Calculated properties

SevenNet-0 (machine-learned potential) gives Pb7S4Se3 (space group #166) an arithmetic mean of the Voigt and Reuss shear moduli of 21.16 GPa, an E_Hill of 55.03 GPa, a single-crystal elastic constant C11 of 73.28 GPa, a single-crystal elastic constant C12 of 27.58 GPa, a single-crystal elastic constant C13 of 37.55 GPa and a single-crystal elastic constant C33 of 61.82 GPa. SevenNet-0 (machine-learned potential) predicts that RbZn2BO3Cl2 (space group #155) has an arithmetic mean of the Voigt and Reuss shear moduli of 10.47 GPa, an E_Hill of 27.50 GPa, a single-crystal elastic constant C11 of 77.53 GPa, a single-crystal elastic constant C12 of 33.46 GPa, a single-crystal elastic constant C13 of 15.04 GPa and a single-crystal elastic constant C33 of 15.93 GPa. PET-OMAD-S (machine-learned potential) predicts that L10 PdZn (space group P4/mmm) has an arithmetic mean of the Voigt and Reuss shear moduli of 58.50 GPa, an E_Hill of 155.7 GPa, a single-crystal elastic constant C11 of 234.6 GPa, a single-crystal elastic constant C12 of 96.64 GPa, a single-crystal elastic constant C13 of 134.9 GPa and a single-crystal elastic constant C33 of 177.1 GPa. Stillinger-Weber (force field) gives ordered ZnSe0.5Te0.5 (space group #156) an arithmetic mean of the Voigt and Reuss shear moduli of 32.70 GPa, an E_Hill of 86.09 GPa, a single-crystal elastic constant C11 of 132.2 GPa, a single-crystal elastic constant C12 of 63.22 GPa, a single-crystal elastic constant C13 of 49.12 GPa and a single-crystal elastic constant C33 of 118.7 GPa. PET-OMAD-S (machine-learned potential) predicts that Ta2Nb2V3N7 (space group C2/m) has an arithmetic mean of the Voigt and Reuss shear moduli of 104.6 GPa, an E_Hill of 277.4 GPa, a ν_VRH of 0.327, a longitudinal wave velocity of the polycrystalline aggregate of 6.457 km s⁻¹, a polycrystalline transverse sound velocity of 3.278 km s⁻¹ and a Debye temperature from elastic constants of 512.3 K. r2SCAN gives ordered SnSe0.5S1.5 (space group #166) an arithmetic mean of the Voigt and Reuss shear moduli of 28.12 GPa, an E_Hill of 69.33 GPa, a single-crystal elastic constant C11 of 82.64 GPa, a single-crystal elastic constant C12 of 23.54 GPa and a single-crystal elastic constant C13 of 20.55 GPa. SevenNet-0 (machine-learned potential) gives NbAs (space group #109) (lattice parameters set to NbP values) an arithmetic mean of the Voigt and Reuss shear moduli of 51.93 GPa, an E_Hill of 144.5 GPa, a single-crystal elastic constant C11 of 344.6 GPa, a single-crystal elastic constant C12 of 228.7 GPa, a single-crystal elastic constant C13 of 186.5 GPa and a single-crystal elastic constant C33 of 215.8 GPa. MACE-MPA-0 (machine-learned potential) predicts that TiNbRu2 (space group #123) has an arithmetic mean of the Voigt and Reuss shear moduli of 47.97 GPa, an E_Hill of 133.5 GPa, a single-crystal elastic constant C11 of 274.8 GPa, a single-crystal elastic constant C12 of 152.3 GPa, a single-crystal elastic constant C13 of 188.2 GPa and a single-crystal elastic constant C33 of 240.4 GPa. PET-OMat-S (machine-learned potential) predicts that W3CP2 (space group #155) has an arithmetic mean of the Voigt and Reuss shear moduli of 142.9 GPa, an E_Hill of 363.5 GPa, a single-crystal elastic constant C11 of 407.2 GPa, a single-crystal elastic constant C12 of 175.7 GPa, a single-crystal elastic constant C13 of 183.9 GPa and a single-crystal elastic constant C33 of 504.6 GPa. MACE-MPA-0 (machine-learned potential) predicts that AlN (space group #205) has an arithmetic mean of the Voigt and Reuss shear moduli of 114.8 GPa, an E_Hill of 281.9 GPa, a single-crystal elastic constant C11 of 358.5 GPa, a single-crystal elastic constant C12 of 79.80 GPa and a single-crystal elastic constant C44 of 100.8 GPa. As measured, AlN (P63mc) has a shear modulus of 137 GPa (ceramic, 298 K). As measured, AlN (hexagonal, P63mc) has a Young's modulus of 350 GPa (ceramic). optB88-vdW gives WTe2 (space group #160) an arithmetic mean of the Voigt and Reuss shear moduli of 24.11 GPa, an E_Hill of 59.36 GPa, a single-crystal elastic constant C11 of 123.7 GPa, a single-crystal elastic constant C12 of 28.75 GPa and a single-crystal elastic constant C13 of 12.48 GPa. Experiment gives WTe2 (Pmn21) a Young's modulus of 149.1 GPa (monolayer). SevenNet-0 (machine-learned potential) predicts that PdCo2Si6 (space group #164) has an arithmetic mean of the Voigt and Reuss shear moduli of 20.16 GPa, an E_Hill of 58.03 GPa, a single-crystal elastic constant C11 of 175.4 GPa, a single-crystal elastic constant C12 of 141.8 GPa, a single-crystal elastic constant C13 of 150.4 GPa and a single-crystal elastic constant C33 of 216.8 GPa. PBEsol gives Co (space group #225) (remark: doubtful) an arithmetic mean of the Voigt and Reuss shear moduli of 120.4 GPa, an E_Hill of 311.7 GPa, a single-crystal elastic constant C11 of 347.7 GPa, a single-crystal elastic constant C12 of 205.6 GPa, a single-crystal elastic constant C44 of 171.3 GPa and a ν_VRH of 0.295. In experiments on it, the Young's modulus is 199.7 GPa (β (fcc), 298 K), the C11 is 225 GPa (298 K), the C12 is 160 GPa (298 K), the C44 is 92 GPa (298 K) and the Poisson's ratio is 0.337 (β (fcc), 298 K). In experiments on Co (P63/mmc), the shear modulus is 79 GPa. GFN1-xTB (tight binding) gives In4PN3 (space group P-43m) an arithmetic mean of the Voigt and Reuss shear moduli of 24.02 GPa, an E_Hill of 64.91 GPa, a single-crystal elastic constant C11 of 99.76 GPa, a single-crystal elastic constant C12 of 58.98 GPa, a single-crystal elastic constant C44 of 26.80 GPa and a ν_VRH of 0.351. MACE-MPA-0 (machine-learned potential) predicts that CrB-type ThRh has an arithmetic mean of the Voigt and Reuss shear moduli of 29.09 GPa, an E_Hill of 80.54 GPa, a ν_VRH of 0.384, a longitudinal wave velocity of the polycrystalline aggregate of 3.609 km s⁻¹, a polycrystalline transverse sound velocity of 1.566 km s⁻¹ and a Debye temperature from elastic constants of 184.0 K. MACE-MPA-0 (machine-learned potential) gives KTiHf2O6 (space group #12) an arithmetic mean of the Voigt and Reuss shear moduli of 34.23 GPa, an E_Hill of 90.76 GPa, a ν_VRH of 0.326, a longitudinal wave velocity of the polycrystalline aggregate of 4.755 km s⁻¹, a polycrystalline transverse sound velocity of 2.418 km s⁻¹ and a Debye temperature from elastic constants of 324.9 K.